GGA-PBE predicts that CeRhCd2In3 (P-4m2) (biaxially strained by +3% in the (100) plane) has a net magnetic moment μ of 0.12 Bohr magnetons per atom.

GLLB-SC gives PbO (Pmn21) (-0.8% biaxial strain in the (010) plane) a calculated min. direct gap of 3.360 eV. Experimentally, unstrained PbO (P4/nmm) has a smallest direct gap of 2.84 eV (300 K, optical absorption).

GGA-PBE predicts that HfSnGeSi3N8 (Pm) (at 3 GPa) has a V/N of 12.6 Å3/atom.

GGA-PBEsol predicts that rhombohedral yttrium oxyfluoride (C2/m starting geometry) has a V/N of 12.8 Å3/atom. Measurements on YOF (R-3m) find a volume of 13.10 Å³/atom (diffraction).

GFN1-xTB (tight binding) gives InGaAlAs3 (P3m1) a Voigt–Reuss–Hill shear modulus of 17.58 GPa, a Young's modulus E in the Hill approximation of 48.07 GPa, an elastic stiffness constant C11 of 92.34 GPa, an elastic stiffness constant C12 of 45.92 GPa, an elastic stiffness constant C13 of 42.66 GPa and an elastic stiffness constant C33 of 96.85 GPa.

r²SCAN predicts that RuPd2Ni3Si3 (Amm2) has a formation energy from the elements of -0.56 eV per atom.

PBE+D3(BJ) predicts that Sb6SeTe8 (Cm) (+1.2% [010]/[001] shear strain) has a strain energy of 0.610 meV/atom and a shear stress σs of 0.516 GPa.

r²SCAN gives Al2InBi3 (P6/mmm) a density of electronic states g(E) within roughly 0.2 eV on either side of the Fermi level of 0.458 states/eV per atom.

GGA-PBEsol predicts that HfGeSi (Fdd2) has a V/N of 16.6 Å3/atom.

PBE+U gives Gd3CrSb5 (P63/mcm) a largest local magnetic moment (spin contribution) of 6.910 μB.

PBE+D3(BJ) predicts that WMoS2Se2 (P-6m2) (-2% uniaxial strain along [1-100]) has an average strain perpendicular to the loading direction of 0.358 %.

GFN1-xTB (tight binding) predicts that Ga2AlAs3 (P3m1) has an elastic stiffness constant C44 of 25.21 GPa, a ν_VRH of 0.289, a calculated Vickers hardness (empirical relation) of 4.262 GPa, a longitudinal sound speed in the polycrystalline material of 4.514 km/s, a polycrystalline shear wave velocity of 2.460 km/s and a Debye temperature ΘD from the average sound velocity of 286.4 K.

HSE06 predicts that ordered Ga0.5Al0.5N (P3m1) has a calculated E_gap of 3.91 eV.

GGA-PBEsol gives GePbCSn (P3m1) a formation energy from the elements of 0.67 eV per atom.

PET-OMAD-S (machine-learned potential) predicts that YInAlN3 (C2/m) has a lowest zone-center optical phonon frequency (negative if imaginary) of -244.6 cm⁻¹.

PBE0@PBE predicts that CaPb2Zr3O9 (Amm2) (+2% uniaxial strain along [010]) has a calculated min. direct gap of 5.217 eV.